Computed values

When Cu₈AlSi₂(01-11) (P-3m1, trigonal) is calculated with r2SCAN, the surface energy σ is 1.34 J m⁻².

We ran r2SCAN on Ir₃Si (I4/mcm, tetragonal) and found that its charge-current spin polarization P_j (majority spin positive) is 0.00 %, its lowest Drude plasma frequency in any crystal direction is 2.42 eV, its free-carrier plasma frequency along the direction where it is highest is 2.80 eV, its ρλ is 19.5 10⁻¹⁶ Ω m², its minimum ρλ over the transport axes is 18.5 10⁻¹⁶ Ω m² and its highest ρλ among the transport axes is 20.1 10⁻¹⁶ Ω m².

When Ta₃C (R-3m, rhombohedral) is calculated with r2SCAN, the hydrogen adsorption energy calculated with the r²SCAN functional is -1.43 eV.

As measured, YTiO3 (Pnma) has a band gap of 0.6 eV (single crystal, 4 K, absorption onset). When perovskite YTiO3 (Pnma) is calculated with HSE06, the calculated smallest direct gap is 2.18 eV, the theoretical density is 5.34 g/cc and the energy above the convex hull of competing phases is -11 meV per atom.

We ran r2SCAN on the (001) surface of Cu2CdGeSe3S (Cm) and found that its surface energy σ is 0.32 J m⁻².

When Ru₄ZnP₂(1 0 0) (Pnma, orthorhombic) is calculated with r2SCAN, the r2SCAN-calculated adsorption energy E_ads for H₂O is -0.39 eV, the r2SCAN-calculated adsorption energy E_ads for NH₃ is -0.87 eV and the E_ads(H₂O) − E_ads(NH₃) (r2SCAN) is 0.48 eV.

When SrTiO3 (Pm-3m) is measured, the volume is 11.85 Å³/atom (diffraction). We ran r2SCAN on cubic SrTiO3 (Pm-3m) and found that its cell volume per atom is 12.0 Å³ per atom.

We ran PBEsol on Ti₂ZnN(10-10) (P6₃/mmc, hexagonal) and found that its surface energy σ is 1.86 J m⁻².

When Rb₂Pb₂Te₃ (Pnma, orthorhombic) is calculated with r²SCAN+rVV10, the theoretical density is 5.72 g/cc, the energy above the convex hull of competing phases is 25 meV per atom and the crystal binding energy relative to isolated atoms is 2.96 eV per atom.

We ran HSEsol on Mg₈Cd₈OTe₈Se₇ (P1, triclinic) and found that its cell volume per atom is 28.7 Å³ per atom.

When AgCuInGaTe₄ (I-4, tetragonal) is calculated with HSE06, the calculated E_g is 1.11 eV.

When UPt₂Zn₄ (P4₂/mnm, tetragonal) is calculated with r2SCAN, the E_form is -0.58 eV per atom.

We ran r²SCAN+rVV10 on half-Heusler ScPdBi (F-43m) and found that its magnetic moment is 0.00 Bohr magnetons per atom.

We ran PET-MAD, on structures that it relaxed and DFT didn't on FePd₈(3 0 1) (I4/mmm, tetragonal) (remark: on (301), C next to Fe, H to Fe and Pd) and found that its MLIP activation barrier E_a for CH₄ dissociation from the gas phase at MLIP-optimized geometries is 0.058 eV, its dissociation barrier of adsorbed CH₄ (MLIP, on MLIP-relaxed structures) is 0.34 eV, its MLIP transition-state energy for CH₄ dissociation on MLIP-relaxed structures is 0.06 eV and its machine-learned force field (MLFF) energy of side-by-side CH₄ dissociation products at MLFF-optimized geometries is -0.33 eV.

Experimentally, Ca (Fm-3m) has a volume of 43.34 Å³/atom (diffraction). When fcc Ca (Fm-3m) is calculated with r2SCAN, the cell volume per atom is 43.1 Å³ per atom.

We ran r2SCAN on CoSn-type NiIn and found that its bulk modulus B is 118 GPa.

We ran r²SCAN+rVV10 on LiNi4Al8 (I4/mmm) and found that its bulk modulus B is 127 GPa.

When Y₃MoO₇(0 1 1) (C222₁, orthorhombic) is calculated with r²SCAN+U, the adsorption energy for H₂O bound to a cationic metal or metalloid centre is -1.02 eV, the adsorption energy for NH₃ bound to a cationic metal or metalloid centre is -0.91 eV and the ΔΔE_ads(H₂O − NH₃) at a metal/metalloid ion site is -0.10 eV.

We ran r²SCAN, of the electrons alone, at long wavelengths on dolomite-type SrSn(BO₃)₂ (R-3, rhombohedral) and found that its RI is 1.736 and its optical anisotropy Δn is 0.118.

We ran r2SCAN on Sr3ZnNb2O9 (P-3m1) and found that its bulk modulus B is 157 GPa.

We ran r2SCAN on Ba7Sr8MnO16 (C2/m) (remark: the magnetic order is undecided) and found that its max. atomic moment is 4.31 μB, its saturation magnetization is 0.10 T and its energetic preference for ferromagnetism over the lowest-lying alternative ordering is 0.0 meV per magnetic atom.

We ran HSE06 on Sr₃Al₃TaSi₂O₁₄ (P321, trigonal) and found that its calculated smallest direct gap is 6.46 eV and its calculated SOC-corrected band gap is 6.37 eV.

We ran r2SCAN on In₃GeO₆(10-11) (R-3, rhombohedral) (remark: may be polar) and found that its surface energy σ is 0.79 J m⁻².

When Tl₂CoF₄ (I4/mmm, tetragonal) is calculated with r2SCAN, the magnetic moment is 0.00 Bohr magnetons per atom.

When CdAlSbSe (R3m, rhombohedral) is calculated with r²SCAN+rVV10, the calculated smallest direct gap is 0.89 eV.

When LiCoGe (P4/nmm, tetragonal) is calculated with r2SCAN, the magnetic moment is 0.00 Bohr magnetons per atom.

When epsilon1-Cu₃Ge(0 0 1) is calculated with PET-MAD, on structures that it relaxed and DFT didn't (remark: on (001), S next to Cu and Ge, H to Cu), the machine-learned force field (MLFF) energy of side-by-side H₂S dissociation products at MLFF-optimized geometries is -0.98 eV.

We ran r²SCAN+rVV10 on SrAlSiN₃ (Cc, monoclinic) and found that its magnetic moment is 0.00 Bohr magnetons per atom.

When columbite MnNb₂O₆ (ion: O, by: vacancy, directions: 3) is calculated with a learned potential (on structures that it relaxed and DFT didn't), the E_m(V_O) for 3D percolation (MLIP) is 2.08 eV.

When trigonal YOF(0001) is calculated with r2SCAN, the surface energy σ is 0.52 J m⁻².

We ran r²SCAN+U+rVV10 on La₂MgNiO₆ (R-3, rhombohedral) and found that its calculated E_g is 1.67 eV.

We ran r²SCAN+rVV10 on Bi₂AsTe (R-3m, rhombohedral) and found that its theoretical density is 8.66 g/cc, its energy above the convex hull of competing phases is 100 meV per atom, its crystal binding energy relative to isolated atoms is 2.69 eV per atom and its Fermi-level density of states is 0.75 per eV per atom.